DFT results

1T-Se2Ti, +0.75% biaxial strain in the (0001) plane; LDA (remark: without LO-TO splitting); highest phonon wavenumber at q = 0 (without LO–TO splitting): 310 cm-1
VPd2Pb (Fm-3m); PET-OMat-S (machine-learned potential) (remark: not the ground state; without LO-TO splitting); highest phonon wavenumber at q = 0 (without LO–TO splitting): 144 cm-1
molybdenum telluride (MoTe2), freestanding sheet, -1% biaxial strain in its plane; CHGNet 0.3.0 (machine-learned potential) (remark: without LO-TO splitting); highest phonon wavenumber at q = 0 (without LO–TO splitting): 252 cm-1
3C-AlN, -1% biaxial strain in the (111) plane; GGA-PBEsol (remark: without LO-TO splitting); highest phonon wavenumber at q = 0 (without LO–TO splitting): 670 cm-1; vs experimental value: AlN (F-43m): highest zone-centre phonon = 646 cm⁻¹ (film, infrared spectroscopic ellipsometry)
zinc antimonide (ZnSb2) (#205); LDA (remark: without LO-TO splitting); highest phonon wavenumber at q = 0 (without LO–TO splitting): 178 cm-1
brookite TiO2 (Pbca), +3% biaxial strain in the (100) plane, other dimensions held; SevenNet-0 (machine-learned potential) (remark: without LO-TO splitting); highest phonon wavenumber at q = 0 (without LO–TO splitting): 768 cm-1; vs experimental value: unstrained TiO2 (rutile, P42/mnm): highest zone-centre phonon = 24.78 THz (B2g mode, Raman scattering)
niobium vanadium oxide (NbVO5) (#8), +1.6% biaxial strain in the (001) plane, other dimensions held; GGA-PBEsol (remark: without LO-TO splitting); highest phonon wavenumber at q = 0 (without LO–TO splitting): 951 cm-1
BrIIn2O2 (#99); PBE+D3 (remark: without LO-TO splitting); highest phonon wavenumber at q = 0 (without LO–TO splitting): 554 cm-1
Ca2NaO10Sb3 (#123); MACE-MPA-0 (machine-learned potential) (remark: without LO-TO splitting); highest phonon wavenumber at q = 0 (without LO–TO splitting): 854 cm-1
GaIn3SSe3 (#156), +1.2% biaxial strain in the (0001) plane; PBE+D3(BJ) (remark: without LO-TO splitting); highest phonon wavenumber at q = 0 (without LO–TO splitting): 267 cm-1
ordered Ge0.25Si0.75 (#156), +3% biaxial strain in the (0001) plane; r²SCAN (remark: without LO-TO splitting); highest phonon wavenumber at q = 0 (without LO–TO splitting): 474 cm-1; vs experimental value: Ge0.25Si0.75 (diamond-type random alloy, Fd-3m): highest zone-centre phonon = 502 cm⁻¹ (film, 300 K, Raman scattering)
rock-salt CdS; GGA-PBEsol (remark: without LO-TO splitting); highest phonon wavenumber at q = 0 (without LO–TO splitting): 143 cm-1; vs experimental value: CdS (F-43m): highest zone-centre phonon = 246 cm⁻¹ (film, 4.1 nm, 100 K, in situ resonant Raman)
HfZr3Si4 (Pmma); MACE-MPA-0 (machine-learned potential) (remark: without LO-TO splitting); highest phonon wavenumber at q = 0 (without LO–TO splitting): 360 cm-1
CuScCl4 (P2/m); PET-OMAD-S+D3(BJ) (machine-learned potential) (remark: without LO-TO splitting); highest phonon wavenumber at q = 0 (without LO–TO splitting): 340 cm-1
AlKO4Si (#159), -3% biaxial strain in the (0001) plane, other dimensions held; GGA-PBEsol (remark: without LO-TO splitting); highest phonon wavenumber at q = 0 (without LO–TO splitting): 1117 cm-1
NbTiO4 (Pc); MACE-MPA-0 (machine-learned potential) (remark: without LO-TO splitting); highest phonon wavenumber at q = 0 (without LO–TO splitting): 540 cm-1
CuAu-ordered GaAlN2 (P-4m2); PET-MAD-S 1.6 (machine-learned potential) (remark: without LO-TO splitting); highest phonon wavenumber at q = 0 (without LO–TO splitting): 697 cm-1
YScIn2N4 (Pmmm), +3% uniaxial strain along [001], other dimensions held; PET-MAD-S 1.6 (machine-learned potential) (remark: without LO-TO splitting); highest phonon wavenumber at q = 0 (without LO–TO splitting): 556 cm-1
ordered Ge0.75Si0.25 (#164), +1.6% uniaxial strain along [0001], other dimensions held; GFN1-xTB (tight binding) (remark: without LO-TO splitting); highest phonon wavenumber at q = 0 (without LO–TO splitting): 315 cm-1
WC-type HfS; MACE-MPA-0 (machine-learned potential) (remark: without LO-TO splitting); highest phonon wavenumber at q = 0 (without LO–TO splitting): 272 cm-1
yttrium gallium nitride (Y2GaN3) (#139); PET-OMat-S (machine-learned potential) (remark: without LO-TO splitting); highest phonon wavenumber at q = 0 (without LO–TO splitting): 694 cm-1
ordered W0.5Mo0.5S2 (#187), at 3 GPa; PBE+D3(BJ) (remark: without LO-TO splitting); highest phonon wavenumber at q = 0 (without LO–TO splitting): 474 cm-1
ordered Sc0.5In0.5N (#123), -2% uniaxial strain along [110]; PW91 (remark: without LO-TO splitting); highest phonon wavenumber at q = 0 (without LO–TO splitting): 484 cm-1
half-Heusler PdSbSc, +0.75% biaxial strain in the (110) plane; GGA-PBE (remark: without LO-TO splitting); highest phonon wavenumber at q = 0 (without LO–TO splitting): 201 cm-1
LaLuO3 (P-3m1); GGA-PBEsol (remark: without LO-TO splitting); highest phonon wavenumber at q = 0 (without LO–TO splitting): 544 cm-1
SSeZr, freestanding sheet, on the lattice of SnSSe; LDA (remark: without LO-TO splitting); highest phonon wavenumber at q = 0 (without LO–TO splitting): 320 cm-1
4H-CSi, -2.4% biaxial strain in the (0001) plane, other dimensions held; GGA-PBE (remark: without LO-TO splitting); highest phonon wavenumber at q = 0 (without LO–TO splitting): 928 cm-1; vs experimental value: unstrained CSi (3-layer polytype, F-43m): highest zone-centre phonon = 795 cm⁻¹ (Raman)
indium aluminum phosphide (In6AlP7) (#160); PET-MAD-S 1.6 (machine-learned potential) (remark: without LO-TO splitting); highest phonon wavenumber at q = 0 (without LO–TO splitting): 438 cm-1
tantalum tungsten molybdenum sulfide (TaW2MoS8) (#25); GFN1-xTB (tight binding) (remark: without LO-TO splitting); highest phonon wavenumber at q = 0 (without LO–TO splitting): 432 cm-1
cadmium mercury zinc sulfide (CdHgZnS3) (#156), -1.2% biaxial strain in the (0001) plane; SevenNet-0 (machine-learned potential) (remark: without LO-TO splitting); highest phonon wavenumber at q = 0 (without LO–TO splitting): 302 cm-1
gallium aluminum indium nitride (GaAl3In2N6) (#156); PET-MAD-S 1.6 (machine-learned potential) (remark: without LO-TO splitting); highest phonon wavenumber at q = 0 (without LO–TO splitting): 820 cm-1
ordered FeSe0.5S0.5 (#187), on the lattice of Ti2SeS; PET-OMat-S (machine-learned potential) (remark: without LO-TO splitting); highest phonon wavenumber at q = 0 (without LO–TO splitting): 231 cm-1